crystal, space group, case, method, remark, result, observed
cubic ZnO2(001), -, 7.3 Å slab, WC, -, theoretical band gap 1.98 eV, "ZnO2 (Pa-3): band gap 4.6 eV (nanostructure, optical absorption)"
HCoOCl(11-20), "P63mc, no. 186", 4.9 Å slab, HISS, -, largest on-site spin moment 2.627 Bohr magnetons, -
W3GeSi5, -, "slab cut parallel to the (110) plane, t ≈ 9 Å, outermost Ge atoms replaced with Pd", DFT-HSE06, -, theoretical band gap 0.00 eV, -
niobium telluride (NbTe4), "C2/c, no. 15", "copper dopant on a niobium site, 1 out of 6", DFT-PBEsol, -, substitutional energy 2.75 eV, -
titanium palladium antimonide (TiPd5Sb), "P4/mmm, no. 123", "neutral titanium-site vacancy, supercell size: 28 atoms", DFT-HSE06, -, mean density of states in a window of roughly ±0.4 eV centred on EF 0.241 states/eV per atom, -
LaPdP, P63/mmc, "Ba substituting for La, 1 in 8", DFT-PBEsol, doubtful, mean density of states in a window of roughly ±0.4 eV centred on EF 0.238 states/eV per atom, -
AgBi2O3F(010), "P21/m, no. 11", 7.1 Å slab, DFT-HSE06, -, IP 5.98 eV, -
In4GaP2As3(100), "C2, no. 5", 4.7 Å slab, HISS, doubtful: it includes the strain energy of another functional's geometry, γ_surf 1.11 J m-2, -
Ba2Sr2Ca3, R-3m, "La substituting for Ca (next to 3 Ba, 1 Ca and 4 Sr), 1 in 12", DFT-r2SCAN, -, a-axis length 6.655 Å; c-axis length 28.43 Å; mean distance between the dopant and its 8 nearest neighbours 4.005 Å; volume change per atom -0.875 %, -
Al3As2Sb, "Pm, no. 6", "beryllium dopant on an aluminum site (site 4 of 6), 1 out of 12", rev-vdW-DF2, -, theoretical largest eigenvalue gap in the neighborhood of the Fermi level 0.768 eV; theoretical energy separation between the highest filled and lowest empty states 0.000 eV, -
scandium indium hafnium nitride (ScIn2Hf4N7), "C2/m, no. 12", "germanium dopant on an indium site, 1 out of 4", r²SCAN+SOC, -, mean density of states in a window of roughly ±0.4 eV centred on EF 0.170 states/eV per atom, -
intermetallic Ag5Al3, "P-4m2, no. 115", "neutral silver-site vacancy (site 1 of 4), supercell size: 32 atoms", DFT-PBEsol, -, mean density of states in a window of roughly ±0.4 eV centred on EF 0.266 states/eV per atom, -
Y4TeS3, "Cmmm, no. 65", -, DFT-PBEsol, -, theoretical band gap 0.00 eV, -
TlCl2Br, "Cm, no. 8", -, r²SCAN-L, -, theoretical band gap 2.08 eV, -
SnGeTe2, Pmc21, "sheet, 1 layer", DFT-HSE06, doubtful: it includes the strain energy of another functional's geometry, ΔHf -0.09 eV atom⁻¹, -
Cu2SiSe3, "Cc, no. 9", -, DFT (LDA), doubtful: it includes the strain energy of another functional's geometry, ΔHf -0.16 eV atom⁻¹, -
titanium tantalum nickel silicide (TiTaNi2Si2), "Amm2, no. 38", -, MVS, -, mean density of states in a window of roughly ±0.2 eV centred on EF 0.563 states/eV per atom, -
CdZn3Se3Te(11-20), "P3m1, no. 156", 4.1 Å slab, DFT-PBEsol, -, theoretical band gap 2.59 eV, -
Sr2SnO4, Cmce, -, HISS, -, theoretical largest eigenvalue gap in the neighborhood of the Fermi level 5.866 eV; theoretical energy separation between the highest filled and lowest empty states 5.866 eV, "optical gap 4.6 eV (roughly, at an unstated temperature, by optical absorption)"
NdRh2B2C, "I4/mmm, no. 139", -, PBEsol+SOC, -, total magnetic moment per atom 0.49 Bohr magnetons per atom, -
ferroelectric LiTaO3, "R3c, no. 161", "zinc dopant on a tantalum site, 1 out of 8", B1WC, -, theoretical largest eigenvalue gap in the neighborhood of the Fermi level 2.540 eV; theoretical energy separation between the highest filled and lowest empty states 1.554 eV; total spin moment ms of the cell 3 Bohr magnetons; largest on-site spin moment 0.706 Bohr magnetons, "undoped LiTaO3 (R3c): band gap 4.53 eV (powder, diffuse reflectance)"
Cu2Te, Cmcm, "sheet, 2 layers", vdW-DF3-opt1, -, E_vac − EF 4.62 eV, -
LaPdSn, P31m, "neutral Pd-on-Sn antisite, 27-atom cell, from the pure elements", DFT-r2SCAN, -, formation energy E_f 0.79 eV, -
niobium manganese sulfide (NbMn2S6), -, freestanding sheet, DFT-HSE06, -, mean density of states in a window of roughly ±0.4 eV centred on EF 0.199 states/eV per atom; spin polarization near EF 86.51 %; largest on-site spin moment 3.634 Bohr magnetons, -
Cs2TiF6, Fm-3m, -, DFT-HSE06, -, a-axis length 9.189 Å; crystallographic density Dx 3.661 g/cm³; mean NN distance 2.180 Å; separation of the closest pair of atoms 1.867 Å, "a = 8.96 Å (cubic, X-ray diffraction); Cs2TiF6 (P-3m1): density 4.1 g/cm³"
anorpiment (As2S3), -, -, rVV10, -, a-axis length 5.894 Å; lattice constant b 8.786 Å; c-axis length 10.17 Å, "a = 5.758, b = 8.717, c = 10.268 Å (single crystal, single-crystal X-ray diffraction, on the paper's own axes)"
yttrium zirconium phosphide (Y2ZrP3), "I4/mmm, no. 139", "(100) face, 5.8 Å slab", vdW-DF3-opt1, -, theoretical band gap 0.00 eV, -
intermetallic Au2Cu2Sn, "P4/mbm, no. 127", "neutral gold-site vacancy, supercell size: 30 atoms", DFT-HSE06, -, mean density of states in a window of roughly ±0.4 eV centred on EF 0.232 states/eV per atom, -
potassium gold chloride (K5AuCl4), "C2/m, no. 12", -, r²SCAN+rVV10, -, theoretical Eg^dir 3.712 eV, -
Sn3Se4, C2/m, "(110) surface, 3.8 Å film", DFT-r2SCAN, -, mean NN distance 2.668 Å; slab thickness d between the centres of the outermost atoms 2.210 Å; separation of the closest pair of atoms 2.537 Å, -
CsKIn2I4, P2/m, "neutral Cs-on-K antisite, 32-atom cell", DD-RSH-CAM, -, theoretical largest eigenvalue gap in the neighborhood of the Fermi level 3.867 eV; theoretical energy separation between the highest filled and lowest empty states 3.867 eV, -
W2Mo4C5Si, "P3m1, no. 156", "gallium dopant on a silicon site, 1 out of 4", DFT-r2SCAN, -, a-axis length 2.921 Å; c-axis length 18.04 Å; mean distance between the dopant and its 6 nearest neighbours 2.612 Å; volume change per atom 0.342 %, -